| formula | symmetry | system | theory | remark | result | observed |
|---|---|---|---|---|---|---|
| NaGaO2 | I-42d | - | OFR2 | - | cell volume per atom 12.8 Å³ per atom | NaGaO2 (Pna21): volume = 13.12 Å³/atom (diffraction) |
| TiCr2 | Fd-3m | - | GGA-PBEsol | - | cell volume per atom 13.0 Å³ per atom | TiCr2 (P63/mmc): volume = 14.05 Å³/atom (diffraction) |
| ZnSiGeO5 | C2/c | - | r²SCAN | - | average distance between Zn and its 7 nearest neighbours 2.270 Å | - |
| ZrPb | Cmcm, no. 63 | - | rev-vdW-DF2 | - | cell volume per atom 24.7 Å³ per atom | - |
| ScGa2N3 | Imm2, no. 44 | - | GGA-PBEsol | - | lowest ω_opt(Γ) (< 0 if imaginary) 162.3 cm⁻¹; ⟨ε_∞⟩ 6.388; lattice thermal conductivity at 300 K, averaged over x, y and z 59.33 W/mK; directionally averaged lattice thermal conductivity at 300 K without isotope scattering 62.39 W/mK; directionally averaged long-wavelength refractive index 2.527 | - |
| InGa3N2As2 | P3m1 | - | GGA-PBEsol | - | G_Hill 31.68 GPa; Young's modulus (Voigt–Reuss–Hill average) 84.73 GPa; C11 122.3 GPa; C12 57.07 GPa; C13 64.91 GPa; C33 177.0 GPa | - |
| RaMg2S2O | Immm, no. 71 | - | TASK | - | hole conductivity effective mass (directional harmonic mean) 0.682 m0 | - |
| PbGeSi4 | P3m1, no. 156 | - | r²SCAN | - | cell volume per atom 23.4 Å³ per atom | - |
| Ca4SSe3 | P4/mmm | on the lattice of Sr4SSe3 | HSEsol | - | calculated band-gap energy 3.31 eV | - |
| Sr2IrCu | R3m | - | optB88-vdW | - | calculated band-gap energy 0.00 eV | - |
| Rb2CrF5 | P4/mmm, no. 123 | biaxially strained by +1.5% in the (001) plane | r²SCAN | - | cell volume per atom 19.2 Å³ per atom | unstrained Rb2CrF5 (Pnma): volume = 16.11 Å³/atom (diffraction) |
| BaHg2 | Imma, no. 74 | cell parameters taken from BaIn2 | SevenNet-l3i5 (machine-learned potential) | without LO-TO splitting | highest-frequency Γ mode without LO–TO splitting 85 cm⁻¹ | - |
| lime (CaO) | - | under 12 GPa pressure | CAM-B3LYP | - | calculated band-gap energy 8.52 eV | CaO (Fm-3m) at ambient pressure: band gap = 6.9 eV (direct, optical) |
| Li2TlI3 | P-4m2 | - | vdW-DF3-opt1 | - | calculated E_g^dir 3.022 eV | - |
| V2TaSn | Cmcm, no. 63 | biaxially strained by -1.5% in the (001) plane | HSE | - | lowest ω_opt(Γ) (< 0 if imaginary) 76.31 cm⁻¹ | - |
| CaFe2HfO6 | R3, no. 146 | - | MACE-MPA-0 (machine-learned potential) | not the ground state | G_Hill 58.76 GPa; Young's modulus (Voigt–Reuss–Hill average) 154.4 GPa; C11 251.1 GPa; C12 123.7 GPa; C13 85.41 GPa; C33 182.2 GPa | - |